| formula | symmetry | case | theory | remark | result | measured |
|---|---|---|---|---|---|---|
| TiHoGe | P4/nmm, #129 | - | PET-OMat-S (machine-learned potential) | - | volume 20.8 Å³ per atom | volume = 20.30 Å³/atom (diffraction) |
| Fe7V6 (10-11) | R-3m, #166 | 7.8 Å film | SevenNet-0 (machine-learned potential) | - | surface energy 2.54 J/m² | - |
| CuC2NH2Br | P-1, #2 | 2D form, 2 layers | rVV10 | - | cleavage energy 0.33 J/m² | - |
| VSiC2 | P3m1, #156 | neutral vanadium interstitial, 48-atom cell | LDA | - | density of states within about 0.4 eV of the Fermi level 0.467 states/eV per atom | - |
| AlZnRhIr (110) | F-43m, #216 | 8.4 Å film | HSE06 | doubtful | density of states within about 0.2 eV of the Fermi level 0.363 states/eV per atom | - |
| La2SeSTe4 | Amm2, #38 | 2D form, 2 layers | rVV10 | doubtful | cleavage energy 0.54 J/m² | - |
| In6NP3As2 | Pm, #6 | neutral point defect In(i), 24-atom cell | PBEsol | - | calculated gap between filled and empty levels 0.000 eV | - |
| AgHgSCl | Pmma | - | AM05 | - | electron effective mass 0.38 electron masses | - |
| Ta3Cr | P4/mmm | neutral Ta-on-Cr antisite, 32-atom cell, Cr-rich | PBEsol | - | formation energy 0.32 eV | - |
| Ti4InBiN2 | P-6m2 | P substituting for N, 1 in 8 | r2SCAN | - | substitution energy 1.85 eV | - |
| Ta3HfSb4 | R3, #146 | - | r2SCAN | - | transverse speed of sound in a polycrystal 2.312 km/s; elastic Debye temperature 281.8 K | - |
| zircon-type scandium orthoarsenate | I41/amd, #141 | - | r2SCAN | - | hole mass (harmonic mean over directions) 2.600 m_e; shear modulus (Hill average) 77.34 GPa; Young's modulus (Hill average) 200.3 GPa; elastic constant C11 272.8 GPa; elastic constant C12 60.37 GPa; elastic constant C13 116.7 GPa | - |
| ScPt5Pd2 | I4/mmm | neutral Sc vacancy, 32-atom cell, from the pure elements | MACE-MPA-0 (machine-learned potential) | - | formation energy 5.03 eV | - |
| PbCd3S4 | Pm | neutral Pb vacancy, 32-atom cell, from the pure elements | PBEsol | - | formation energy 1.79 eV | - |
| Cu6Ag | R-3, #148 | - | WC | - | density of states within about 0.4 eV of the Fermi level 0.289 states/eV per atom | - |
| GaLiK2As2 (110) | Cmce, #64 | 9.6 Å film | HSE06 | - | electron affinity 2.02 eV | - |
| Cs4AgI3 | Cmmm | Hg substituting for Ag, 1 in 4 | HSE06 | - | lattice constant a 11.06 Å; lattice constant b 15.62 Å; lattice constant c 5.570 Å; mean distance from the doped site to its 6 nearest neighbours 4.024 Å; change in volume per atom 0.483 % | - |
| A15 IrCr3 | - | point defect Mg(Ir), 25% Mg | r2SCAN-L | - | density of states within about 0.4 eV of the Fermi level 1.218 states/eV per atom | - |
| WLiFrO4 | I-4, #82 | - | TASK | - | calculated widest gap near the Fermi level 6.204 eV; calculated gap between filled and empty levels 6.204 eV | - |
| Sn5S8Se2 | P-3m1, #164 | neutral point defect S(Se), 45-atom cell, from the pure elements | HSE06+D3(BJ) | doubtful: it includes the strain energy of another functional's geometry | formation energy -0.30 eV | - |
| TiCuGeSi | P4/nmm | - | vdW-DF3-opt2 | - | density of states within about 0.2 eV of the Fermi level 0.516 states/eV per atom | - |
| Cu2CaSrAs2 (11-20) | P-3m1, #164 | 8.3 Å film | SG4 | doubtful: it includes the strain energy of another functional's geometry | surface energy 1.03 J/m² | - |
| MgCd3ZnTe5 | R3m | (11-20) surface, 9.0 Å film | r2SCAN | - | surface energy 0.28 J/m² | - |
| AlZnSc2 (110) | P4/mmm, #123 | 9.3 Å film | PET-MAD-S 1.6 (machine-learned potential) | - | surface energy 1.48 J/m² | - |